DFT (r2SCAN) run on B1 calcium sulphide, under 3 GPa pressure finished: atomic volume = 22.2 Å^3/atom [experimental value: CaS (Fm-3m) at ambient pressure: volume = 23.03 Å³/atom (diffraction)]
DFT (PBEsol) run on rock-salt NbC in Fm-3m finished: mass per unit volume = 7.918 g/cm³, mean NN distance = 2.224 Å, lattice constant a = 4.448 Å, mean distance d_avg of the 6 nearest atoms from the Nb site = 2.224 Å [experimental value: density = 7.82 g/cm³ (cubic, theoretical (fully dense)), a = 4.47 Å (face centered cubic)]
PET-OMAD-S (machine-learned potential) run on WAlN2 in P3m1 finished: VRH shear modulus G = 93.50 GPa, Young's modulus (Voigt–Reuss–Hill average) = 249.6 GPa, c11 = 357.7 GPa, c12 = 204.4 GPa, c13 = 139.6 GPa, c33 = 614.4 GPa
PET-OMAD-S (machine-learned potential) run on rock salt zinc(II) oxide in Fm-3m finished: isotropic Poisson ratio (VRH) = 0.318, polycrystalline longitudinal sound velocity = 6.195 km/s, polycrystalline shear wave velocity = 3.202 km/s, Debye temperature from elastic constants = 500.2 K [experimental value: ZnO (P63mc): Debye temperature = 415 K; ZnO (hexagonal, P63mc): Poisson's ratio = 0.358 (polycrystal, 293 K); ZnO (wurtzite, P63mc): transverse speed of sound = 2.833 km/s (single crystal, 293 K, Hill average from single-crystal constants, ultrasonic pulse); ZnO (zincite, P63mc): longitudinal speed of sound = 6.4 km/s]